Calculated properties

According to B3LYP, NaBa2Cu3S5 [No. 12] has a theoretical least direct gap of 2.45 eV. At the PBE0 level, smithsonite (ZnCO3) [No. 167] shows a theoretical least direct gap of 7.59 eV. Measurements on Cs2Hg3S4 (Ibam) find a band gap of 2.81 eV (direct). According to HSE06 with spin-orbit coupling, Cs2Hg3S4 [No. 72] (structure relaxed with r2SCAN+rVV10) has a theoretical least direct gap of 2.89 eV. According to PBE0, FeSb2O4 [No. 135] has a theoretical least direct gap of 2.80 eV. At the B3LYP level, Pb2Nb2O3(SeO3)4 [C2/c] shows a theoretical least direct gap of 4.49 eV. According to revPBE+D3, HgF [No. 139] has a theoretical least direct gap of 2.57 eV. When Bi2Hg3S2Cl8 (C2/m) is measured, the band gap is 3.26 eV (optical measurement). At the an optimally tuned hybrid with spin-orbit coupling level, Bi2Hg3S2Cl8 [No. 12] (structure relaxed with r2SCAN+rVV10) shows a theoretical least direct gap of 4.19 eV. According to RPBE, Li2SiO3 [No. 36] has a theoretical least direct gap of 5.42 eV.